rock-salt baria (Fm-3m, #225) / PET-OMAD-S (machine-learned potential) (remark: without LO-TO splitting) / highest Γ-point phonon frequency 85 cm^-1 [measured: highest zone-centre phonon 146 cm⁻¹ (infrared TO mode)]
Föppl-structure dilithium peroxide / PET-OMAD-S (machine-learned potential) (remark: without LO-TO splitting) / highest Γ-point phonon frequency 815 cm^-1 [measured: highest zone-centre phonon 790 cm⁻¹ (powder, Raman)]
α-aluminum trihydride, at 3 GPa / LDA (remark: without LO-TO splitting) / highest Γ-point phonon frequency 1965 cm^-1
alpha-titanium, at 10 GPa / PBE (remark: without LO-TO splitting) / highest Γ-point phonon frequency 232 cm^-1